DFT results

* MnPO3F·2H2O in P-1, #2: r2SCAN+U+rVV10 bulk elastic modulus 46 GPa
* Cs3Zr2I9 (cesium zirconium iodide) in P63/mmc, #194: r2SCAN+rVV10 bulk elastic modulus 14 GPa
* intermetallic BaIn7 in P4/mmm, #123: r²SCAN bulk elastic modulus 40 GPa
* intermetallic TiNb11 in Cmmm, #65: r²SCAN bulk elastic modulus 168 GPa
* PtTl2Br2Cl2 in Pmm2, #25: r2SCAN+rVV10 bulk elastic modulus 19 GPa
* diiron boride in Fddd, #70: r²SCAN bulk elastic modulus 235 GPa [experimental value: Fe2B (I4/mcm): bulk modulus = 164 GPa]
* cristobalite-type BPO4 in I-4: r²SCAN bulk elastic modulus 64 GPa [experimental value: bulk modulus = 56 GPa (powder, high-pressure X-ray diffraction)]
* LaNiRuAs2 (lanthanum nickel ruthenium arsenide) in P4/nmm, #129: r²SCAN bulk elastic modulus 138 GPa
* C8H9CoNO6 in P-1, #2: r2SCAN+rVV10 bulk elastic modulus 29 GPa
* intermetallic RhPtCuAl in F-43m, #216: r²SCAN bulk elastic modulus 217 GPa
* intermetallic SrAu3Ga4 in P4/mmm, #123: r²SCAN bulk elastic modulus 79 GPa
* Ga2ZnTeSe3 in P1, #1: r2SCAN+rVV10 bulk elastic modulus 44 GPa
* C12H12Na2O14Rb2 in P-1: r2SCAN+rVV10 bulk elastic modulus 23 GPa
* intermetallic TiCoPdCu in P4mm, #99: r²SCAN bulk elastic modulus 167 GPa
* MnCoGe (manganese cobalt germanide) in P3m1, #156: r²SCAN bulk elastic modulus 131 GPa
* BaSr2O3 (barium strontium oxide) in Immm, #71: r²SCAN bulk elastic modulus 86 GPa